First-principles data

1. Sn3NiP4 (I-42m), at 4 GPa: DFT-LDA volume per atom 20.8 Å³ per atom
2. monoclinic HfO2 (P21/c), +2.4% biaxial strain in the (001) plane: DFT (PBEsol) lattice parameter a 5.200 Å, cell length b 5.280 Å, c 5.154 Å, D_calc 10.05 g/cc, mean nearest-neighbour distance 2.097 Å, smallest first-neighbour distance of oxygen 2.068 Å [measured: HfO2 (P21/c): a = 5.117, b = 5.175, c = 5.291 Å (on the paper's own axes); unstrained HfO2 (monoclinic, baddeleyite type, P21/c): density 10.108 g/cm³ (298 K, X-ray density)]
3. HfTi3O8 (P2/m): DFT (PBEsol) calculated energy band gap 1.98 eV
4. Cd3S2Se (P3m1), -2% biaxial strain in the (0001) plane: DFT (PBE) lattice parameter a 4.171 Å, c 10.61 Å, D_calc 4.988 g/cc, mean nearest-neighbour distance 2.572 Å, smallest first-neighbour distance of sulfur 2.555 Å, longest S–neighbour distance in the first coordination sphere 2.564 Å
5. NbTiZrN3 (Imm2), -0.8% biaxial strain in the (001) plane: DFT (PBE) mean density of states in a window of roughly ±0.2 eV centred on EF 0.398 states/eV per atom, total energy per atom referenced to zero strain 2.320 meV atom⁻¹, mean in-plane stress (negative in compression) -4.202 GPa
6. SnPdCu2 (Fm-3m): PET-OMat-S (machine-learned potential) (remark: without LO-TO splitting) highest phonon wavenumber at q = 0 (without LO–TO splitting) 181 1/cm
7. RbCs4F5 (C2/m): DFT (PBE) E_form -2.63 eV atom⁻¹
8. beta-Ge3N4: MACE-MPA-0 (machine-learned potential) frequency of the lowest Γ-point optical mode (negative values denote imaginary frequencies) 106.8 1/cm
9. TiO2 (P3221): PBE0 calculated min. direct gap 5.902 eV [measured: TiO2 (anatase, I41/amd): smallest direct gap 3.98 eV (experiment quoted from earlier work)]
10. Na2Al2SiSn (P4mm): PET-OMat-S (machine-learned potential) volume per atom 23.4 Å³ per atom
11. cubic diamond (C), +3% biaxial strain in the (110) plane, other dimensions held: DFT (PBE) calculated energy band gap 3.82 eV [measured: unstrained C (diamond, Fd-3m): band gap 5.5 eV]
12. BaZrO3 (I4/m): SCAN calculated energy band gap 3.67 eV [measured: BaZrO3 (perovskite, Pm-3m): band gap 5.0 eV (powder, optical spectroscopy)]
13. WMoS3Se (P3m1), -4.5% uniaxial strain along [0001]: PBE+D3(BJ) calculated min. direct gap 1.094 eV
14. NiCoGe2 (Pmc21), -1.5% biaxial strain in the (100) plane: DFT (PBE) longest Co–neighbour distance in the first coordination sphere 2.887 Å, out-of-plane strain ε⊥ for the (100) orientation 2.182 %
15. WMo6CrN8 (Pm): PET-OMat-S (machine-learned potential) (remark: without LO-TO splitting) highest phonon wavenumber at q = 0 (without LO–TO splitting) 636 1/cm
16. NiPtCo6Fe6 (P4mm): EAM (force field) volume per atom 11.5 Å³ per atom